Computed values

orthorhombic FeSeS (Pmn2_1, no. 31), +0.75% shear deformation between [010] and [001]
functional: DFT (PBEsol)
lowest optical phonon at the zone centre (negative if imaginary): 164.4 cm⁻¹
mean lattice thermal conductivity at 300 K: 30.25 W/(m K)
mean lattice thermal conductivity at 300 K with a single isotope of each element: 33.86 W/(m K)

tetragonal Ta2CoRu5 (I4/mmm, no. 139), 1.5 GPa
functional: DFT (r2SCAN)
density of states within about 0.2 eV of the Fermi level: 1.039 states/eV per atom

Rb3LuCl6 (R-3)
functional: DFT (PBEsol)
shear modulus (Hill average): 5.16 GPa
Young's modulus (Hill average): 13.87 GPa
elastic constant C11: 27.37 GPa
elastic constant C12: 14.77 GPa
elastic constant C13: 9.30 GPa
elastic constant C33: 17.60 GPa

orthorhombic PtGe2 (Pnnm, no. 58), (001) plane strained biaxially by -2%
functional: DFT (PBEsol)
volume: 17.3 Å³ per atom
experimental value: unstrained PtGe2 (Pnnm): volume 17.39 Å³/atom (diffraction)

hexagonal YSH (P-6m2, no. 187)
functional: PET-OMat-S (machine-learned potential)
formation energy: -1.57 eV per atom

monoclinic MgCu2SiSeTe3 (Cm, no. 8), (001) plane strained biaxially by +1.5%
functional: BLYP
volume: 29.1 Å³ per atom

orthorhombic Cd2Mg2STe3 (Pmm2, no. 25)
functional: DFT (PBEsol)
transverse speed of sound in a polycrystal: 1.700 km/s
elastic Debye temperature: 181.5 K

NbRuIrCo (Pmmm)
functional: DFT (PBEsol)
lowest optical phonon at the zone centre (negative if imaginary): 147.8 cm⁻¹
electron-phonon coupling constant λ: 0.378
electrons' mean free path at 300 K: 7.793 nm

K2Pb2Se3 (C2/m)
functional: PET-OMat-S (machine-learned potential)
lowest optical phonon at the zone centre (negative if imaginary): 28.69 cm⁻¹

monoclinic Mo3S3Se2Te (Cm, no. 8), (001) plane strained biaxially by -0.75%
functional: GFN1-xTB (tight binding)
remark: doubtful: it relaxed to a cell whose proportions differ from the given one's by over 8%
energy relative to the unstrained cell: 1.014 meV/atom
mean in-plane stress, positive in tension: -1.174 GPa

orthorhombic La4RuAu (Cmmm, no. 65)
functional: hybrid DFT (HSE06)
computed band gap: 0.00 eV

hexagonal AgCu6Si (P-6m2, no. 187)
functional: WC
density of states within about 0.2 eV of the Fermi level: 0.303 states/eV per atom

orthorhombic PdPtS2 (Pmmm, no. 47)
functional: DFT (PBEsol)
formation energy: -0.43 eV per atom

tetragonal MgCu2Al3 (P4/mmm, no. 123)
functional: DFT (r2SCAN)
phonon-limited resistivity at 300 K: 6.8 μΩ cm

monoclinic Mg2Sc2MoWO8 (C2/m, no. 12), +0.75% axial strain in the [010] direction
functional: hybrid DFT (HSE06)
remark: not the ground state
longest distance from O to its first shell of neighbours: 2.143 Å
mean transverse strain: -0.232 %

monoclinic ScAlSe2O6F2 (Pm, no. 6)
functional: DFT (PBEsol)
remark: without LO-TO splitting
highest zone-center phonon: 884 cm⁻¹

trigonal KGeO6I (P312, no. 149), [1-100] axis strained by +2.4%, remaining dimensions unchanged
functional: DFT (r2SCAN)
mean distance to the nearest neighbour: 1.994 Å
shortest distance from Ge to its first shell of neighbours: 1.906 Å
longest distance from Ge to its first shell of neighbours: 1.925 Å

monoclinic ordered In0.6Ga0.4Sb (Cm, no. 8)
functional: DFT (PBEsol)
formation energy: -0.08 eV per atom

cubic Li3N (Pm-3m, no. 221), -1% axial strain in the [001] direction
functional: BEEF-vdW
energy relative to the unstrained cell: 0.663 meV/atom
uniaxial stress, positive in tension: -1.245 GPa

cubic Ge2Si (Fm-3m, no. 225)
functional: MACE-MPA-0 (machine-learned potential)
remark: without LO-TO splitting
highest zone-center phonon: 170 cm⁻¹

hexagonal La2AgSi3 (P-6m2, no. 187)
functional: MS1
volume: 22.5 Å³ per atom

monoclinic Cu2Sc2STe3 (C2, no. 5)
functional: hybrid DFT (HSE06)
electron effective mass: 0.40 electron masses

Sc2ZrMg (Pmmm)
functional: DFT (PBEsol)
volume: 22.8 Å³ per atom

hexagonal MoTaAlC (P6_3mc, no. 186)
functional: DFT (PBEsol)
lowest optical phonon at the zone centre (negative if imaginary): 69.65 cm⁻¹
resistivity from phonons at 300 K (in the basal plane): 13.87 μΩ cm
resistivity from phonons at 300 K (along c): 47.20 μΩ cm
electron-phonon coupling constant λ: 0.351
electrons' mean free path at 300 K: 7.704 nm